Computed values

[HSE06] cubic Cs₂KCoC₆N₆ (space group Fm3̄m, #225): mass density = 2.235 g/cm3, average nearest-neighbor distance = 1.672 Å, cell length a = 11.56 Å, mean K-site bond distance (CN = 6) = 2.747 Å
[optPBE-vdW] orthorhombic Au₇AgCoSn₃ (space group Imm2, #44) (remark: doubtful): net magnetic moment μ = 0.09 Bohr magnetons per atom
[r²SCAN+D3(BJ)] C18H4F4N4Se4 (space group P-1): E_form = -0.09 eV/atom
[PBEsol] tetragonal Y₂Sc₂O (space group P4/mmm, #123), at 8 GPa: density of states within about 0.2 eV of the Fermi energy = 0.976 states/eV per atom
[PET-MAD-S 1.6 (machine-learned potential)] TiPtAl (space group P63/mmc): E_form = -0.99 eV/atom
[AM05] In2Al4As5Bi (space group P3m1), -2.25% biaxial strain in the (0001) plane, other dimensions held: ΔE vs. the undeformed cell = 12.43 meV atom⁻¹, average of the two in-plane principal stresses (tension taken as positive) = -3.523 GPa
[PET-OMat-S (machine-learned potential)] rhombohedral Sr₂La₂CoW₂O₁₂ (space group R3̄m, #166): softest optical mode frequency at q = 0 (negative if unstable) = -185.3 cm-1
[r2SCAN] tetragonal Rb₂CdTiO₄ (space group I4̄, #82): V/N = 18.6 Å³/atom
[vdW-DF-cx] triclinic MnPd₄Au (space group P1̄, #2): computed band gap = 0.00 eV
[MACE-MPA-0 (machine-learned potential)] tetragonal U₃Si₂Ge₂ (space group I4/mmm, #139): E_form = -0.10 eV/atom
[rMS-RPBEl] hexagonal Li₄Zn₃ (space group P6/mmm, #191) (remark: doubtful: it includes the strain energy of another functional's geometry): E_form = -0.14 eV/atom
[MACE-MPA-0 (machine-learned potential)] trigonal zinc monosulfide (ZnS) (space group P3m1, #156), at 4 GPa: V/N = 19.2 Å³/atom; vs expt.: ZnS (P63mc) at ambient pressure: volume = 19.81 Å³/atom (diffraction)